Computed values

Task: estimate the HSE06+D3 result for At₂Sr (P3̄m1).
Answer: volume per atom 50.0 Å³ per atom

Task: estimate the PBEsol result for Ga3Al2As5 (I-4m2) (+3% uniaxial strain along [100]).
Answer: computed band gap Eg 0.70 eV
Experimentally, Al0.40Ga0.60As (alloy, F-43m) has a band gap of 1.92 eV (film, 296 K, band-edge photoluminescence peak energy, composition by AES).

Q: What does CHGNet 0.3.0 (machine-learned potential) give for C₄HfMoTi₂ (C2/m) (-0.75% equibiaxial strain in (001))?
A: The strain-induced change in total energy is 1.317 meV/atom and the mean in-plane stress (negative in compression) is -2.606 GPa.

Q: What does LDA give for NiRhPdGa (F-43m) (-1% biaxial strain in the (001) plane)?
A: The volume per atom is 12.6 Å³ per atom.

Q: What does WC give for Ge₄P₄Ru (P1) (-2.25% [100] uniaxial strain)?
A: The computed band gap Eg is 1.00 eV.

Q: What does MACE-MPA-0 (machine-learned potential) give for F₆GaMo (Fm3̄m)?
A: The lowest q = 0 optical phonon frequency ν_opt (minus sign if imaginary) is -93.03 cm^-1.

Q: What does B3LYP give for CdHg3MgSe5 (Imm2) (at 3 GPa)?
A: The reflectance at 589 nm is 24.35 %, the refractive index at a wavelength of 589 nm is 2.853, the refractive index at a wavelength of 193 nm is 2.429 and the optical extinction coefficient at a wavelength of 193 nm is 1.479.

Q: What does PBEsol give for Fr₃Lu₂S₆Y (C2/m) (external pressure of 2 GPa)?
A: The volume per atom is 26.8 Å³ per atom.

Task: estimate the r²SCAN result for AsBPSb (R3m).
Answer: density of states N(E) averaged over approximately EF ± 0.2 eV 0.217 states/eV per atom and average band velocity magnitude at EF 13.43 10⁵ m/s

Q: What does r²SCAN give for Cu₂HgS₂SeSiTe (P1) (-4.5% equibiaxial strain in (001), other strain components zero) (remark: doubtful)?
A: The electron band mass is 0.16 mₑ.

Task: estimate the SG4 result for Ru4AgGa5 (P4/mmm).
Answer: density of states N(E) averaged over approximately EF ± 0.2 eV 0.611 states/eV per atom

Q: What does GAM give for AlMg₂Si₂ (Immm) (remark: doubtful: it relaxed to a cell whose proportions differ from the given one's by over 8%)?
A: The volume per atom is 16.1 Å³ per atom.

Task: estimate the r²SCAN result for CuGa4MnSe8 (R3m).
Answer: volume per atom 21.6 Å³ per atom

Task: estimate the evGW0@r2SCAN result for AgAlInLiS₄ (I4̄) (+1.5% shear, axes [001] and [100]).
Answer: computed minimum direct band gap 3.502 eV

Q: What does PBEsol give for Cr3Se4 (P-1)?
A: The ΔEf is -0.46 eV per atom.

Q: What does PBEsol give for Hf2Cu2GaSiAs2 (P-4m2)?
A: The lowest q = 0 optical phonon frequency ν_opt (minus sign if imaginary) is 80.30 cm^-1.

Task: estimate the WC result for GaMn₂Mo (Fm3̄m) (remark: doubtful).
Answer: density of states N(E) averaged over approximately EF ± 0.2 eV 1.096 states/eV per atom, average band velocity magnitude at EF 1.959 10⁵ m/s, spin polarisation in the vicinity of the Fermi level -5.97 % and largest local spin magnetic moment μ_spin 2.731 μB

Q: What does TASK give for BrI₃Ta (C2/m)?
A: The electron band mass is 1.48 mₑ.

Task: estimate the optB88-vdW result for BaFe₄LuO₇ (I4̄).
Answer: density of states N(E) averaged over approximately EF ± 0.4 eV 0.524 states/eV per atom, spin polarisation in the vicinity of the Fermi level -91.69 % and largest local spin magnetic moment μ_spin 3.655 μB

Q: What does PBEsol give for Ba2CaCu2Tl2O8 (I4/mmm) (+2.4% uniaxial strain along [100])?
A: The volume per atom is 14.6 Å³ per atom.
In the lab, unstrained Ba2CaCu2Tl2O8 (I4/mmm) shows a volume of 14.52 Å³/atom (diffraction).

Q: What does TM give for CdPb₄Te₅ (I4/mmm)?
A: The median energy of optical excitations is 2.110 eV.

Task: estimate the LDA result for NaCl-type GaN (+1.5% equibiaxial strain in (110)).
Answer: volume per atom 9.4 Å³ per atom
Experiment gives unstrained GaN (P63mc) a volume of 11.52 Å³/atom (diffraction).

Task: estimate the r²SCAN result for Ag₃AuTi₃ (Cmcm) (Cmcm site ordering, fraction of unlike pairs = 56%) (remark: doubtful: it includes the strain energy of another functional's geometry).
Answer: ΔEf -0.13 eV per atom

Q: What does PBEsol give for Ag3AsO4 (R3c) (+0.5% uniaxial strain along [11-20]) (remark: doubtful: the gap is so narrow that the bands may be crossed or inverted)?
A: The computed minimum direct band gap is 0.186 eV.
Experimentally, unstrained Ag3AsO4 (P-43n) has a band gap of 1.55 eV (powder, diffuse reflectance).

Task: estimate the r²SCAN result for WMo6 (C2/m) (-0.8% biaxial strain in the (001) plane).
Answer: cell length a 17.99 Å, b-axis length 4.428 Å, lattice constant c 2.758 Å, mass density 11.54 g/cm^3, average nearest-neighbor distance 2.715 Å and distance from tungsten to the closest atom in its first coordination shell 2.719 Å

Task: estimate the r²SCAN result for HgPbY (P6₃mc).
Answer: volume per atom 26.6 Å³ per atom

Task: estimate the BEEF-vdW result for H₆RhSr (R3̄m).
Answer: density of states N(E) averaged over approximately EF ± 0.2 eV 0.870 states/eV per atom

Q: What does DD-RSH-CAM give for C₁₃H₁₁Br₂N₂Sb (Cm) (external pressure of 4 GPa)?
A: The computed minimum direct band gap is 3.912 eV.

Q: What does PBEsol give for CrRh2Ge (I4/mmm)?
A: The volume per atom is 13.3 Å³ per atom.

Q: What does PET-MAD-S 1.6+D3(BJ) (machine-learned potential) give for cinnabar-type HgSe (external pressure of 1 GPa)?
A: The volume per atom is 25.8 Å³ per atom.
In the lab, HgSe (F-43m) at ambient pressure shows a volume of 28.07 Å³/atom (diffraction).

Q: What does rigid-ion Morse (force field) give for AlLiO₆Sn₂ (Pmm2)?
A: The volume per atom is 11.9 Å³ per atom.

Q: What does WC give for CoFeMnNi (Pmmm) (remark: doubtful: it includes the strain energy of another functional's geometry)?
A: The ΔEf is 0.01 eV per atom.